Simulation summary

Q: What does r2SCAN+SOC give for Al2AuBa2 (R-3m, No. 166)?
A: The volume is 34.8 Å³ per atom.

Task: estimate the vdW-DF3-opt1 result for MgC2 (C2/m).
Answer: lowest optical phonon at the zone centre (negative if imaginary) 154.5 cm⁻¹

Q: What does GFN1-xTB (tight binding) give for SnGeSi6 (Pm) (+2.25% shear strain between [100] and [001])?
A: The lowest optical phonon at the zone centre (negative if imaginary) is 39.81 cm⁻¹.

Q: What does PBEsol+DMFT give for O6RuSrTe (P312, No. 149) (at 20 GPa)?
A: The largest lasting moment of a d shell in the paramagnet is 1.690 μB and the largest instantaneous moment of a d shell is 2.046 μB.

Q: What does DFT (LDA) give for CO2 (C2221, No. 20)?
A: The calculated band gap is 6.99 eV.

Task: estimate the DFT-PBEsol result for LaPb2S3 (P-3m1, No. 164).
Answer: energy of formation -1.05 eV per atom

Q: What does DSH give for HgGaTeI (P3m1)?
A: The calculated band gap is 1.87 eV.

Task: estimate the AM05 result for CdB2GeO6 (R-3) (remark: doubtful).
Answer: hole mass (harmonic mean over directions) 1.651 m_e

Task: estimate the DFT-PBEsol result for As6B2GaIn3 (P3m1, No. 156).
Answer: volume 22.1 Å³ per atom

Task: estimate the PBEsol+DMFT result for CaCrMnP2 (I-4m2, No. 119) (+1.5% biaxial strain in the (100) plane).
Answer: calculated band gap 0.00 eV

Q: What does r2SCAN+D3(BJ)-ATM give for BF4Li (Cmcm, No. 63)?
A: The energy of formation is -3.18 eV per atom.
In experiments on BF4Li (P3121), the formation enthalpy is -1838.4 kJ/mol (298 K).

Task: estimate the MACE-MPA-0 (machine-learned potential) result for O2Ru (Pa-3, No. 205).
Answer: energy of formation -1.06 eV per atom
In experiments on O2Ru (P42/mnm), the formation enthalpy is -72.8 kcal/mol (298 K).

Q: What does HISS give for MgIn3Ga2O8 (Imm2)?
A: The calculated band gap is 0.00 eV.

Task: estimate the DFT (r2SCAN) result for La4O4STe (Cmmm, No. 65).
Answer: volume 21.2 Å³ per atom

Task: estimate the DFT (r2SCAN) result for AlIn2O9Y3 (Cc, No. 9).
Answer: calculated band gap 3.11 eV

Q: What does PET-OMat-S (machine-learned potential) give for SnSi5C6 (P3m1)?
A: The volume is 11.4 Å³ per atom.

Q: What does DFT-PBEsol give for BrCl5Fr2Mn2 (Amm2, No. 38) (+1.6% uniaxial strain along [100]) (remark: not the ground state)?
A: The largest spin moment on one atom is 4.429 μB, the energy relative to the unstrained cell is 1.012 meV/atom and the uniaxial stress, positive in tension is 0.694 GPa.

Q: What does DFT-PBEsol give for NbNiO6V (P1, No. 1) (remark: doubtful)?
A: The mean electron mass is 7.00 electron masses.

Q: What does DFT-PBEsol give for ferroelectric LiNbO3 (R3c, No. 161) (at 12 GPa) (remark: without LO-TO splitting)?
A: The top optical phonon is 910 cm⁻¹.
Measurements on LiNbO3 (R-3) at ambient pressure find a highest zone-centre phonon of 738 cm⁻¹ (powder, Raman scattering).

Q: What does DFT-PBEsol give for La2CuSiAl6 (P4mm)?
A: The bulk modulus is 84 GPa.

Q: What does rev-vdW-DF2 give for PtS10Sn2Ti2 (P-3m1, No. 164) (remark: doubtful: the gap is so narrow that the bands may be inverted)?
A: The hole mass (harmonic mean over directions) is 1.236 m_e.

Task: estimate the DFT (r2SCAN) result for Li3S4Sb (I-42m, No. 121).
Answer: density 2.579 g/cm³, mean distance to the nearest neighbour 2.385 Å, lattice constant a 5.654 Å, lattice constant c 10.91 Å and mean distance from Li to its 4 nearest neighbours 2.445 Å

Q: What does PET-OMAD-S (machine-learned potential) give for AgCu2Se4V (P-42m, No. 111)?
A: The bulk modulus is 32 GPa.

Task: estimate the evGW@r2SCAN result for AlIrMgTi (F-43m, No. 216).
Answer: calculated band gap 1.45 eV